Simulation summary

When BaS (Fm-3m) is measured, the smallest direct gap is 3.94 eV (NaCl type, single crystal, 2 K, direct gap at X point). When rock-salt barium sulphide is calculated with WC, the theoretical smallest direct gap is 2.136 eV. Measurements on Ga2Y (P6/mmm) find a volume of 21.10 Å³/atom (diffraction). When hexagonal Ga₂Y [P6/mmm, hexagonal] is calculated with AM05, the volume is 20.2 Å³/atom.